1. InBiO₂, (101̄0) thin film, about 9 Å thick (on the ordered crystal's own axes), with Sb for the outermost Bi: DFT-r2SCAN calculated energy gap 0.0 eV
2. Y2ZrRh3 (P-3m1), (10-10) surface, 8.2 Å film: DFT-r2SCAN calculated energy gap 0.0 eV
3. ordered Mg₀.₅Hg₀.₂₅Zn₀.₂₅Te (P3m1, no. 156), (112̄0) surface, 6.7 Å film: DFT-PBEsol calculated energy gap 1.9 eV
4. Y₅Ir₄Ni (P4/mmm, no. 123), (110) surface, 9.4 Å film: DFT-PBEsol calculated energy gap 0.0 eV
5. AuGa (Pnma, no. 62), (110) surface, 9.3 Å film: SG4 calculated energy gap 0.0 eV; vs measured: bulk AuGa (Pnma): band gap = 0 eV (a metal, no gap)
6. CsAuC₂ (P4/mmm, no. 123), (110) surface, 16.7 Å film: DFT-HSE06 calculated energy gap 2.7 eV
7. Nb₅Mo₄ (I4/mmm, no. 139), (100) surface, 14.4 Å film: DFT-r2SCAN calculated energy gap 0.0 eV
8. Rh₂WO₆ (P4₂/mnm, no. 136), (001) surface, 9.0 Å film: r²SCAN+SOC (remark: doubtful: the gap is so narrow that the bands may be crossed or inverted) calculated energy gap 0.1 eV
9. Ag2CuInS4 (I-4), (100) surface, 8.4 Å film: DFT-r2SCAN calculated energy gap 0.0 eV
10. SrAg₅Se₄ (Immm, no. 71), (100) surface, 8.4 Å film: DFT-r2SCAN calculated energy gap 0.5 eV
11. La₂PdAs (Cmcm, no. 63), (110) surface, 8.1 Å film: DFT-HSE06 calculated energy gap 0.0 eV
12. IrCo₅ (P6̄2m, no. 189), (101̄0) surface, 15.1 Å film: DFT-r2SCAN calculated energy gap 0.0 eV
13. Ta10W (C2/m): HSE12s calculated energy gap 0.0 eV
14. cesium bromide (CsBr), (101̄0) thin film, about 13 Å thick, with K for the outermost Cs: DFT-PBEsol calculated energy gap 4.0 eV
15. Al₂Se₂Te (Immm, no. 71): HISS (remark: doubtful) calculated energy gap 0.8 eV
16. ZnTiO3 (Cmc21), (010) surface, 6.8 Å film: DFT-HSE06 calculated energy gap 4.0 eV; vs measured: bulk ZnTiO3 (R-3): band gap = 3.06 eV